DFT results

According to r2SCAN+D3(BJ), Hf2SnS5Te (P3m1) (+1.5% biaxial strain in the (0001) plane) has an energy relative to the unstrained cell of 4.799 meV/atom and a mean in-plane stress, positive in tension of 2.223 GPa.
At the DFT-HSE06 level, PbHg2ZnTe4 (I-4) shows a computed smallest direct gap of 1.593 eV and a hole mass (harmonic mean over directions) of 0.696 m_e.
At the BEEF-vdW level, InGa6P3As4 (R3m) (remark: doubtful: it includes the strain energy of another functional's geometry) shows a formation energy of -0.33 eV/atom.
At the revPBE0 level, Cs2Mg2KTlTe4 (Cm) (+4.5% shear deformation between [100] and [010]) shows a computed smallest direct gap of 3.353 eV.
According to DFT-r2SCAN, Mg3Y3CuSi2 (P-62m) has a density of states within about 0.2 eV of the Fermi level of 0.259 states/eV per atom, a shear modulus (Hill average) of 54.84 GPa, a Young's modulus (Hill average) of 132.1 GPa, an elastic constant C11 of 137.0 GPa, an elastic constant C12 of 29.38 GPa and an elastic constant C13 of 54.74 GPa.
According to DFT-HSE06, PtCuF4 (Immm) (+1.5% strain applied along the [100] axis) (remark: doubtful: the k-mesh, or the interpolation on it, may be too coarse) has a largest spin moment on one atom of 0.722 μB.
According to DFT-r2SCAN, ScCsSe2O8 (P-3m1) (on the lattice of ScTlSe2O8) has an electron effective mass of 0.66 m_e.
According to HSEsol, MnNi5Ga4 (P4/mmm) has a density of states within about 0.2 eV of the Fermi level of 0.278 states/eV per atom, a spin polarisation near the Fermi level of -1.54 % and a largest spin moment on one atom of 4.091 μB.
According to DFT-HSE06, ordered In0.25Al0.5Ga0.25P0.75Sb0.25 (Imm2) has a density of 3.967 g/cm³, a mean distance to the nearest neighbour of 2.429 Å, a lattice constant a of 8.109 Å, a lattice constant b of 8.139 Å and a lattice constant c of 11.50 Å.
According to BEEF-vdW, Sc4FePd (P4/mmm) (same cell size and shape as Sc4FeCo) has a density of states within about 0.2 eV of the Fermi level of 0.927 states/eV per atom.
According to LAK, MoN (Pnma) (-0.8% uniaxial strain along [001]) has a computed band gap of 0.00 eV. As measured, unstrained MoN (phase not stated) has a band gap of 0 eV (a metal, no gap).
According to DFT-r2SCAN, Hf2NbMo3 (R-3m) ((0001) plane strained biaxially by -1%) has a volume of 18.2 Å³/atom.
At the evGW0@r2SCAN level, ordered Be2ZnSe2.5Te0.5 (P3m1) (+1% (0001) biaxial strain, out-of-plane dimension fixed) shows a computed band gap of 3.41 eV.
At the EAM (force field) level, AlAg2Cu5 (C2/m) (remark: without LO-TO splitting) shows a highest zone-center phonon of 260 cm-1.
According to DFT-r2SCAN, Ag3InGa2Se6 (C2/m) (+1.5% uniaxial strain along [100]) has a volume of 21.3 Å³/atom.
At the HSE06+D3(BJ) level, ZrSnSe2Te2 (P2/m) shows a volume of 27.4 Å³/atom.
At the DFT-HSE06 level, Ti3VC2P2 (P-3m1) (+3.6% strain applied along the [0001] axis) shows a volume of 12.1 Å³/atom.
At the DFT-r2SCAN level, Cu2MnGa (Fm-3m) shows a density of states within about 0.2 eV of the Fermi level of 0.303 states/eV per atom, a mean Fermi velocity of 8.406 10⁵ m/s, a spin polarisation near the Fermi level of -10.30 %, a shear modulus (Hill average) of 38.45 GPa, a Young's modulus (Hill average) of 104.8 GPa and an elastic constant C11 of 136.6 GPa.
According to DFT-PBEsol, Li3NbS3Se (R3m) has an electron effective mass of 1.76 m_e.
According to LAK, lead(II) metavanadate (P-31m) (remark: doubtful: it includes the strain energy of another functional's geometry) has a formation energy of -2.36 eV/atom. In the lab, PbV2O6 (Pnma) shows a formation enthalpy of -1842 kJ/mol (room-temperature solution calorimetry).
According to DFT-r2SCAN, Cu4P3Te4 (P-1) has a volume of 22.9 Å³/atom.
At the PET-MAD-S 1.6 (machine-learned potential) level, InAl4BAs6 (P3m1) shows a lowest optical phonon at the zone centre (negative if imaginary) of 37.52 cm⁻¹.
According to PET-OMat-S (machine-learned potential), NbWRuNi5 (Pmm2) ((001) plane strained biaxially by -3%) has an energy relative to the unstrained cell of 21.27 meV/atom and a mean in-plane stress, positive in tension of -9.474 GPa.
According to DFT-PBEsol, MnNi2Co3 (C2/m) has a magnetic moment of 1.24 μB/atom.
At the AM05 level, MgGeS3 (Pnma) shows an electron effective mass of 0.45 m_e.
At the DFT-PBEsol level, CaMg3Ti4N8 (P1) shows an electron effective mass of 0.94 m_e.
At the DFT-PBEsol level, NaCdInCl6 (P312) shows a bulk modulus of 22 GPa.
At the DFT-PBEsol level, Hf8GaN4 (I4/m) shows a formation energy of -1.26 eV/atom.
At the DFT-r2SCAN level, Pb3Ti2SnO9 (Cm) shows a hole mass (harmonic mean over directions) of 0.665 m_e.
According to r2SCAN+rVV10, ordered MnCoPdGa0.5Al0.5 (P-4m2) has a volume of 13.1 Å³/atom.
According to TM, LaCoSi (P4/nmm) has a magnetic moment of 0.11 μB/atom.
At the DFT-PBEsol level, VZnGa (P63/mmc) shows a magnetic moment of 0.34 μB/atom.